According to r²SCAN, the osmium rhodium boride OsRh3B8 (Amm2) has an electronic density of states near the Fermi level (within about 0.4 eV) of 0.388 states/eV per atom.
At the GGA-PBE level, CdI2-type PtSe2 shows a total DOS at the Fermi energy of 0.255 states/eV per atom.
According to GGA-PBEsol, Hf2ZrSiO8 (I-4m2) has a formation energy of -3.27 eV atom⁻¹.
According to HSE, NaScPBr (R3m) has a calculated band gap of 3.05 eV.
According to GGA-PBE, zinc blende ZnS (F-43m) has a V/N of 20.3 Å3/atom. In experiments on it, the volume is 19.78 Å³/atom (diffraction).
According to LDA, CsKHCl (P4mm) (+2.4% axial strain in the [001] direction) has an average ε∞ of 2.666, a static refractive index n(0) averaged over directions of 1.633 and a signed birefringence (nε − nω) of -0.049.
According to SevenNet-l3i5 (machine-learned potential), La2ZnTiO6 (Fm-3m) has a polycrystalline longitudinal sound velocity of 6.091 km s⁻¹, a transverse sound velocity vt of the polycrystalline aggregate of 2.873 km s⁻¹ and a Debye temperature from elastic wave velocities of 415.4 K.
At the rSCAN level, the yttrium tungsten oxide Y2WO6 (Cmce) (keeping the Bi2WO6 lattice) (remark: doubtful) shows a direction-averaged hole mass mh (harmonic mean) of 1.786 m0.
According to GW (G0W0 from PBE), GaAl2Sb3 (P3m1) has a calculated band gap of 0.82 eV.
At the PET-MAD-S 1.6 (machine-learned potential) level, monoclinic NaOH (biaxial ε∥ = +1%, (001) plane) shows an E(ε) − E(0) of 0.671 meV atom⁻¹ and an average in-plane stress (σxx + σyy)/2 (tensile > 0) of 1.030 GPa.
According to SevenNet-l3i5 (machine-learned potential), rhombohedral perovskite CsGeCl3 (biaxial ε∥ = +1.5%, (0001) plane) has a V/N of 35.4 Å3/atom.
At the GGA-PBE level, Mg2PdZn (P4/mmm) (+1% uniaxial strain along [001]) shows a calculated band gap of 0.00 eV.
At the HSE06@PBE level, the cesium yttrium silver fluoride Cs2YAgF6 (Fm-3m) shows a calculated minimum direct energy gap of 5.597 eV.
At the GGA-PBE level, ordered W0.75Mo0.25O3 (Pmm2) (remark: doubtful: the gap is so narrow that the bands may be inverted) shows a direction-averaged hole mass mh (harmonic mean) of 1.611 m0.
At the GGA-PBEsol level, the platinum nickel silicide PtNiSi (P63/mmc) (at 10 gigapascals) shows a total DOS at the Fermi energy of 0.503 states/eV per atom.
At the GGA-PBEsol level, NaSbP2 (Fd-3m) shows a formation energy of 0.93 eV atom⁻¹.
According to r²SCAN, SnSi2Ge3 (P3m1) has a V/N of 23.6 Å3/atom.
At the PET-OMat-S (machine-learned potential) level, Sc2RuFeO6 (R3) shows a modulus of rigidity (Hill average) of 56.31 GPa, a Hill-averaged Young's modulus of 152.5 GPa, a C11 of 265.1 GPa, a C12 of 145.7 GPa, a C13 of 135.1 GPa and a C33 of 215.1 GPa.
According to GGA-PBEsol, the silver zinc titanium oxide Ag2ZnTiO4 (P-3m1) has an electronic density of states near the Fermi level (within about 0.2 eV) of 0.702 states/eV per atom, a near-EF spin polarization of 28.41 % and a largest local magnetic moment (spin contribution) of 0.424 μB.
At the PET-MAD-S 1.6 (machine-learned potential) level, intermetallic HfCrFe2 (P4/mmm) (-1.2% axial strain in the [001] direction) (remark: without LO-TO splitting) shows a maximum zone-center phonon frequency (no LO-TO splitting) of 290 cm-1.
According to SevenNet-l3i5 (machine-learned potential), intermetallic CoPt3Ni2 (C2/m) has a bulk modulus K of 223 GPa.
At the GGA-PBEsol level, ordered Ta0.25Nb0.75Co3 (Pmm2) shows a longest Ta bond length in the first coordination shell of 2.572 Å.
At the HSE level, ordered ScIn0.5Al0.5O3 (P-6m2) (keeping the Sc2YAlO6 lattice) shows a calculated minimum direct energy gap of 4.082 eV.
At the GGA-PBEsol level, Ba2F2ClI (P4mm) (-1% uniaxial strain along [110]) (remark: without LO-TO splitting) shows a maximum zone-center phonon frequency (no LO-TO splitting) of 276 cm-1.